DFT results

Compound & Symmetry & Case & Method & Remark & Result & measured \\
\hline
Pt3PdS8 & R-3m & - & rMS-RPBEl & doubtful & hole mass (harmonic mean over directions) 1.858 m_e & - \\
FeB-type TiSi & Pnma, No. 62 & under +3% shear between [010] and [001] & PET-OMAD-S (machine-learned potential) & - & energy relative to the unstrained cell 3.533 meV/atom; shear stress 2.605 GPa & - \\
Al$_{3}$Mn$_{2}$RhHf$_{3}$ & P-62m, No. 189 & - & MACE-MPA-0 (machine-learned potential) & doubtful: it relaxed to a cell whose proportions differ from the given one's by over 8% & formation energy -0.5 eV/atom & - \\
VHf$_{2}$S$_{2}$Se$_{4}$ & P-3m1, No. 164 & [0001] axis strained uniaxially by +1.6% & PBEsol+DMFT & - & computed band gap 0.0 eV & - \\
Bi$_{2}$CuFeO$_{6}$ & R3, No. 146 & - & LMBJ & not the ground state & net magnetic moment 0.3 μB/atom & - \\
FeCo5Ga2 & I4/mmm & - & LDA (VWN) & - & density of states within about 0.2 eV of the Fermi level 0.977 states/eV per atom; spin polarisation near the Fermi level -58.04 %; largest spin moment on one atom 2.648 μB & - \\
Rb2PbTe2 & Ibam & +1.5% biaxial strain in the (001) plane, other dimensions held & TPSS & - & computed smallest direct gap 1.666 eV & - \\
Na$_{4}$RbCsAs$_{2}$ & Pmm2, No. 25 & - & r2SCAN & - & computed band gap 0.5 eV & - \\
FeMg$_{2}$H$_{6}$ & Fm-3m, No. 225 & - & LDA & - & volume 7 Å³/atom & volume = 7.38 Å³/atom (diffraction) \\
CuGaS2 & F-43m & - & SevenNet-0 (machine-learned potential) & - & transverse speed of sound in a polycrystal 2.200 km/s; elastic Debye temperature 273.8 K & CuGaS2 (I-42d): Debye temperature = 356 K (T to 0 K limit) \\
Ca$_{2}$BaNP & P4/mmm, No. 123 & - & OFR2 & - & formation energy -1.0 eV/atom & - \\
InPd$_{4}$Co & Cmmm, No. 65 & - & PBEsol & - & longitudinal speed of sound in a polycrystal 4.792 km/s; transverse speed of sound in a polycrystal 2.306 km/s; elastic Debye temperature 315.2 K & - \\
CuBC4N4 & P-43m & - & PBEsol & - & formation energy 0.3 eV/atom & - \\
C$_{5}$H$_{13}$Cl$_{3}$N$_{2}$Mn & P2$_{1}$, No. 4 & - & LAK & doubtful: it includes the strain energy of another functional's geometry & formation energy -0.5 eV/atom & - \\
SnSc$_{3}$N$_{2}$ & P6$_{3}$/mmc, No. 194 & - & HSE06 & - & density of states within about 0.4 eV of the Fermi level 0.193 states/eV per atom; shear modulus (Hill average) 104.0 GPa; Young's modulus (Hill average) 250.8 GPa; elastic constant C11 292.3 GPa; elastic constant C12 79.00 GPa; elastic constant C13 62.76 GPa & - \\
BiPd$_{2}$Te$_{3}$ & P-3m1, No. 164 & - & r2SCAN & - & density of states within about 0.4 eV of the Fermi level 0.479 states/eV per atom; shear modulus (Hill average) 20.55 GPa; Young's modulus (Hill average) 54.76 GPa; elastic constant C11 87.50 GPa; elastic constant C12 43.46 GPa; elastic constant C13 42.76 GPa & - \\
TaHfScO$_{6}$ & P-31c, No. 163 & - & PBEsol & - & volume 12 Å³/atom & - \\
Cr$_{6}$ZrGe$_{6}$ & P6/mmm, No. 191 & [0001] axis strained uniaxially by -1.5% & r2SCAN & - & mean transverse strain 0.327 % & - \\
ZnSrO$_{2}$ & R-3m, No. 166 & (10-10) in-plane biaxial strain of +2%, no out-of-plane cell relaxation & PBEsol & - & hole mass (harmonic mean over directions) 1.389 m_e; energy relative to the unstrained cell 7.844 meV/atom; mean in-plane stress, positive in tension 3.448 GPa & - \\
HfTi$_{4}$SiN$_{2}$ & P-6m2, No. 187 & - & HSE06 & - & volume 13 Å³/atom & - \\
arsenopyrite-type IrN$_{2}$ & - & (100) in-plane biaxial strain of -2.25%, no out-of-plane cell relaxation & TM & - & computed smallest direct gap 1.017 eV & - \\
Co$_{4}$Ta$_{3}$Ge$_{2}$Si$_{2}$ & Immm, No. 71 & keeping the Zr$_{3}$Co$_{4}$Ge$_{2}$Si$_{2}$ lattice & MACE-MPA-0 (machine-learned potential) & - & bulk modulus 140 GPa & - \\
Pb$_{4}$CoRu$_{3}$La$_{2}$ & P-4m2, No. 115 & - & PBEsol & - & elastic constant C33 145.3 GPa; elastic constant C44 17.59 GPa; Poisson's ratio (Hill average) 0.394; longitudinal speed of sound in a polycrystal 3.392 km/s; transverse speed of sound in a polycrystal 1.418 km/s; elastic Debye temperature 168.7 K & - \\
In$_{3}$GaAs$_{3}$Bi & Cm, No. 8 & - & LDA & - & volume 28 Å³/atom & - \\
cubic Laves phase Ni$_{2}$La & - & - & MACE-MPA-0 (machine-learned potential) & - & longitudinal speed of sound in a polycrystal 4.031 km/s; transverse speed of sound in a polycrystal 1.828 km/s; elastic Debye temperature 240.8 K & - \\
Mo$_{2}$Co$_{4}$NbTa & P-4m2, No. 115 & - & OFR2 & doubtful: it includes the strain energy of another functional's geometry & formation energy 0.2 eV/atom & - \\
PbBi2O6 & P-31m & - & MACE-MPA-0 (machine-learned potential) & - & formation energy -1.1 eV/atom & - \\
Ru2Co3Ni & Pm & at 3 GPa & r2SCAN & - & density of states within about 0.4 eV of the Fermi level 1.022 states/eV per atom; spin polarisation near the Fermi level -26.75 %; largest spin moment on one atom 1.924 μB & - \\
Pb2MgSbAs & Cmc21 & - & PET-OMat-S (machine-learned potential) & - & lowest optical phonon at the zone centre (negative if imaginary) 22.18 cm⁻¹ & - \\
dolomite-type CdMgC2O6 & R-3 & - & PBEsol & - & mean electron effective mass 0.92 m_e & - \\
LuMg$_{6}$Ca & P-6m2, No. 187 & - & BEEF-vdW & - & volume 26 Å³/atom & - \\
MgK$_{2}$Cl$_{2}$I$_{2}$ & I4/mmm, No. 139 & pressure: 1.5 GPa & HSE06 & - & lattice constant a 4.954 Å; lattice constant c 17.34 Å; density 3.333 g/cm³; mean distance to the nearest neighbour 2.849 Å; shortest distance from I to its first shell of neighbours 2.896 Å; longest distance from I to its first shell of neighbours 2.896 Å & - \\